DFT results

[DFT (r2SCAN)] KBaHfWO₅N [Imm2]: magnetization M = 0.00 μB/atom
[vdW-DF-cx] Bi₂₆ThTe₁₁Se₈S₃ [R3]: calculated bandgap energy = 0.00 eV
[DFT (r2SCAN)] Lu₃O [P-3m1]: Wulff-shape surface energy Σγ_hkl A_hkl/ΣA_hkl = 0.93 J m⁻², proportion of the equilibrium particle surface occupied by the dominant facet type = 35 %, Wulff shape flatness = 1.66, elongation of the equilibrium crystal habit = 1, degree of sphericity of the equilibrium crystal habit = 0.88, formation energy of a 5 nm nanoparticle = -1.355 eV per atom
[hybrid DFT (HSE06)] AgSbO3 [C2/m]: calculated bandgap energy = 1.74 eV; vs measured: AgSbO3 (R-3): optical gap 2.5 eV (at room temperature, by spectroscopic ellipsometry, on a pressed pellet)
[G₀W₀@r2SCAN, with the vacuum from r2SCAN] Cs₃BSe₃(01-12) surface [R-3c]: G₀W₀ ionization energy (IE) of the lowest-energy facet = 5.24 eV, G0W0 electron affinity = 1.33 eV
[r2SCAN+rVV10] CsTa3O6 [R-3]: mean atomic volume = 16.9 Å3/atom
[r2SCAN+rVV10] Sr₄GeTe₂ [Pnma]: density ρ = 4.41 g/cm³, energy relative to the most stable decomposition products = 121 meV/atom, cohesive energy = 3.74 eV per atom
[DFT (r2SCAN)] Ba₂Sr₆Hf₂Sn₂O₁₄SeS [C2]: density ρ = 6.16 g/cm³, energy relative to the most stable decomposition products = 34 meV/atom, cohesive energy = 5.77 eV per atom
[hybrid DFT (HSE06)] CsAgTe [P-1]: calculated smallest direct gap = 2.08 eV, calculated band gap including spin-orbit coupling = 1.90 eV
[DD-RSH-CAM with spin-orbit coupling] W3Cl2F14 [P-1]: calculated excess of the smallest direct bandgap over the fundamental bandgap at the DD-RSH-CAM level = 0.04 eV
[DFT (r2SCAN)] BaCN₂ [R-3m]: E_f = -0.93 eV per atom; vs measured: BaCN2 (phase not stated): formation enthalpy -0.692 eV/atom (298 K)
[DFT (r2SCAN)] Zr4InC3 [P63/mmc]: density ρ = 6.79 g/cm³, energy relative to the most stable decomposition products = 0 meV/atom, cohesive energy = 6.94 eV per atom, DOS at E_F = 0.21 per eV per atom